Cu3Au-type PtCu$_3$, at 12 GPa by DFT (PBEsol) (remark: doubtful) -> electrical resistivity at 300 K 3.1 μΩ-cm; vs expt.: PtCu3 (ordered L1_2, Pm-3m) at ambient pressure: resistivity = 2.7 μΩ cm (298 K, phonon part only, residual resistivity subtracted)
Cu2Al3 (P-3m1), +2% biaxial strain in the (0001) plane, other dimensions held by DFT (PBEsol) -> electrical resistivity at 300 K 9.8 μΩ-cm
Ag1 Cu2 Ni1 (P4/mmm) by DFT (PBEsol) -> electrical resistivity at 300 K 3.2 μΩ-cm
HfZrC (R3m), on the lattice of HfTiC by DFT (r2SCAN) -> electrical resistivity at 300 K 18.2 μΩ-cm
AlB2-type magnesium diboride, +1.6% uniaxial strain along [0001] by DFT (r2SCAN) -> electrical resistivity at 300 K 7.1 μΩ-cm; vs expt.: unstrained MgB2 (AlB2 type, P6/mmm): resistivity = 10 μΩ cm (300 K, clean sample)
face-centered cubic lithium by DFT (PBEsol) -> electrical resistivity at 300 K 9.8 μΩ-cm; vs expt.: Li (bcc, Im-3m): resistivity = 8.55 μΩ cm (273 K)
ordered Nb$_{0.5}$Ta$_{0.5}$Mo (Cmmm) by DFT (PBEsol) -> electrical resistivity at 300 K 5.5 μΩ-cm
Ru1 Ta1 V1 W1 (F$\bar{4}$3m) by DFT (PBEsol) -> electrical resistivity at 300 K 22.6 μΩ-cm
Mo3 Ti1 (P4/mmm) by DFT (PBEsol) -> electrical resistivity at 300 K 6.9 μΩ-cm
beta-brass (ZnCu) (Pm-3m) by DFT (PBEsol) (remark: doubtful) -> electrical resistivity at 300 K 4.4 μΩ-cm; vs expt.: resistivity = 5 μΩ cm
MoP (P-6m2), -0.75% uniaxial strain along [1-100] by DFT (PBEsol) -> electrical resistivity at 300 K 10.1 μΩ-cm
CsCl-type TaW by DFT (r2SCAN) -> electrical resistivity at 300 K 6.8 μΩ-cm
delta′-NbN (P63/mmc), +2% biaxial strain in the (0001) plane, other dimensions held by DFT (r2SCAN) -> electrical resistivity at 300 K 20.5 μΩ-cm; vs expt.: unstrained NbN (phase not stated): resistivity = 58 μΩ cm
LaIn3 (Pm-3m) by DFT (PBEsol) -> electrical resistivity at 300 K 15.9 μΩ-cm; vs expt.: resistivity = 15.7 μΩ cm (AuCu3 type, single crystal, 300 K, four-probe dc)
C3 Nb1 Ta2 (I4/mmm) by DFT (PBEsol) -> electrical resistivity at 300 K 17.1 μΩ-cm
AlB2-type YB2 (P6/mmm) by DFT (r2SCAN) -> electrical resistivity at 300 K 14.6 μΩ-cm; vs expt.: resistivity = 39 μΩ cm (300 K)
C3 Ta1 Ti2 (P$\bar{3}$m1) by DFT (PBEsol) -> electrical resistivity at 300 K 15.4 μΩ-cm
AlB2-type zirconium diboride (P6/mmm), -0.5% biaxial strain in the (10-10) plane by DFT (PBEsol) -> electrical resistivity at 300 K 4.7 μΩ-cm; vs expt.: unstrained ZrB2 (hexagonal, P6/mmm): resistivity = 9.2 μΩ cm
rock-salt TiC (Fm-3m), +1.6% biaxial strain in the (001) plane, other dimensions held by DFT (PBEsol) -> electrical resistivity at 300 K 14.4 μΩ-cm; vs expt.: unstrained TiC (cubic, Fm-3m): resistivity = 52.5 μΩ cm
NaPd (Fd-3m) by DFT (PBEsol) (remark: doubtful) -> electrical resistivity at 300 K 12.4 μΩ-cm
HfZrCO (P3m1), on the lattice of HfZrCN by DFT (PBEsol) -> electrical resistivity at 300 K 40.6 μΩ-cm
barium disilicide (BaSi$_2$) (R$\bar{3}$m) by DFT (PBEsol) -> electrical resistivity at 300 K 82.3 μΩ-cm
rock-salt TaC (Fm-3m), at 16 GPa by DFT (r2SCAN) -> electrical resistivity at 300 K 15.3 μΩ-cm; vs expt.: TaC (fcc, Fm-3m) at ambient pressure: resistivity = 30 μΩ cm (293 K)
shandite-type Ni3Sn2S2 (R-3m), +2.4% uniaxial strain along [0001], other dimensions held by DFT (PBEsol) -> electrical resistivity at 300 K 53.7 μΩ-cm; vs expt.: unstrained Ni3Sn2S2 (R-3m): resistivity = 40 μΩ cm (polycrystal, 98% dense, 300 K, Linseis LSR3-800)